{"compound": "CdSiNSb", "space_group": "P3m1, No. 156", "system": "+1.5% [1-100] uniaxial strain", "method": "MACE-MPA-0 (machine-learned potential)", "remark": "without LO-TO splitting", "highest zone-center phonon [cm⁻¹]": 785}
{"compound": "Mo₄Se₄TeS₃", "space_group": "Cm, No. 8", "system": "+3% [100] uniaxial strain", "method": "GFN1-xTB (tight binding)", "remark": "doubtful", "hole mass (harmonic mean over directions) [m_e]": 1.661}
{"compound": "K2Ag2SiGeO6", "space_group": "C2", "method": "HSE06 hybrid DFT", "calculated band gap [eV]": 2.69}
{"compound": "WO₃ (tungstic oxide)", "space_group": "Im-3, No. 204", "system": "+1.8% [001]/[110] shear strain", "method": "DFT (PBE)", "remark": "doubtful", "hole mass (harmonic mean over directions) [m_e]": 1.903}
{"compound": "BAlAsSb", "space_group": "R3m, No. 160", "method": "PET-OMAD-S (machine-learned potential)", "bulk modulus [GPa]": 80}
{"compound": "Ta2O5", "space_group": "Pmmn", "system": "+1% biaxial strain in the (100) plane", "method": "DFT (PBEsol)", "volume [Å³ per atom]": 14.0, "measured": "unstrained Ta2O5 (Pmmm): volume = 12.73 Å³/atom (diffraction)"}
{"compound": "PtS₂ (platinum disulphide)", "space_group": "P-3m1, No. 164", "system": "-1.5% [11-20] uniaxial strain", "method": "HSE06 hybrid DFT", "calculated band gap [eV]": 0.58, "measured": "unstrained PtS2 (P-3m1): band gap = 0.95 eV (layer-type structure)"}
{"compound": "AuCdSn₂", "space_group": "P-3m1, No. 164", "method": "DFT (PBEsol)", "remark": "without LO-TO splitting", "highest zone-center phonon [cm⁻¹]": 162}